Compound	Symmetry	System	Method	Remark	Result	experimental value
C4HClN2S2	P21/c	at 0.5 GPa	HSE06+D3(BJ)	-	lowest optical phonon at the zone centre (negative if imaginary) 28.19 cm⁻¹	-
rutile-type O2Ru	-	ε_biax = +1% in the (110) plane	PET-OMAD-S (machine-learned potential)	-	volume 10.4 Å³/atom	unstrained O2Ru (P42/mnm): volume 10.46 Å³/atom (diffraction)
hexagonal Cr3SiU2	P6_3/mmc	-	MS0	doubtful: it includes the strain energy of another functional's geometry	formation energy 0.16 eV/atom	-
orthorhombic CoFe3Ni7Pt	Pmmm	ε_biax = +0.5% in the (001) plane	PBEsol	-	density of states within about 0.4 eV of the Fermi level 0.852 states/eV per atom; spin polarisation near the Fermi level -55.38 %; largest spin moment on one atom 2.895 μB; energy relative to the unstrained cell 0.476 meV/atom; mean in-plane stress, positive in tension 1.350 GPa	-
orthorhombic S2Sc2Te	Immm	-	PET-MAD-S 1.6 (machine-learned potential)	-	volume 25.4 Å³/atom	-
monoclinic ordered NiGe0.5Si0.5	P2_1/m	ε_biax = +1% in the (001) plane	PBEsol	-	calculated band gap 0.00 eV	-
trigonal Ir3Ru3W2	P-3m1	cell parameters taken from Nb2Ir3Ru3	MACE-MPA-0 (machine-learned potential)	-	shear modulus (Hill average) 179.4 GPa; Young's modulus (Hill average) 455.3 GPa; elastic constant C11 601.5 GPa; elastic constant C12 196.1 GPa; elastic constant C13 193.1 GPa; elastic constant C33 583.1 GPa	-
orthorhombic BrClO2Rb6	Cmmm	cell parameters taken from K6O2ClBr	HSE06	-	calculated smallest direct gap 1.939 eV	-
tetragonal ordered AlAs0.25Sb0.75	I-42m	-	revTPSS	-	hole mass (harmonic mean over directions) 0.206 m_e	-
HfW2Se8	P-3m1	-	vdW-DF2	without LO-TO splitting	highest zone-center phonon frequency 311 cm-1	-
orthorhombic Cl2H5N	Imm2	shear strain of +1.8% between the [010] and [001] directions	HSE06+D3	-	mean distance to the nearest neighbour 1.218 Å; shortest distance from N to its first shell of neighbours 1.027 Å; longest distance from N to its first shell of neighbours 1.032 Å	-
MnPdNi	C2/m	-	GAM	-	net magnetic moment 1.62 μB/atom	-
trigonal CrSe2Te4W2	P3m1	antiferromagnetic order between adjacent (0001) planes	r²SCAN+rVV10	-	density of states within about 0.4 eV of the Fermi level 0.367 states/eV per atom; largest spin moment on one atom 2.838 μB	-
monoclinic NbPtS6Ta	Cm	-	SCAN	doubtful: it includes the strain energy of another functional's geometry	formation energy -0.92 eV/atom	-
Mg2ZnHgSe4	Cm	-2% uniaxial strain along [100]	DD-PBE0	-	calculated smallest direct gap 2.020 eV	-
tetragonal Br5ClCs2Sn	I4mm	-	OFR2	-	mean electron effective mass 0.39 m_e	-
tetragonal Al3Mo2	I4/mmm	-	MACE-MPA-0 (machine-learned potential)	without LO-TO splitting	highest zone-center phonon frequency 325 cm-1	-
PbZnSe2	Pmc21	-	r2SCAN	-	onset of strong absorption (10 per μm) 2.621 eV; reflectance at 589 nm 27.44 %; refractive index at 589 nm 3.200; extinction coefficient at 589 nm 0.025; refractive index at 193 nm 1.589; extinction coefficient at 193 nm 1.630	-
orthorhombic IrLaLu5S2	Amm2	-	PBEsol	-	lowest optical phonon at the zone centre (negative if imaginary) -42.74 cm⁻¹	-
BaCo2Ge	P63/mmc	-	LDA	doubtful	volume 19.3 Å³/atom	-
CaCu2AsSb	P3m1	-	r2SCAN	-	density of states within about 0.2 eV of the Fermi level 0.445 states/eV per atom	-
tetragonal BaGeIr	P4/nmm	-	HSE06	-	calculated band gap 0.00 eV	-
Ba2MnZn2As2O2	I4/mmm	spins alternating (101) planes	r2SCAN	-	density of states within about 0.4 eV of the Fermi level 0.080 states/eV per atom; largest spin moment on one atom 4.321 μB	-
tetragonal CO2	P4_2/mnm	under 0.5 GPa	DD-r²SCANH	-	calculated smallest direct gap 12.35 eV	-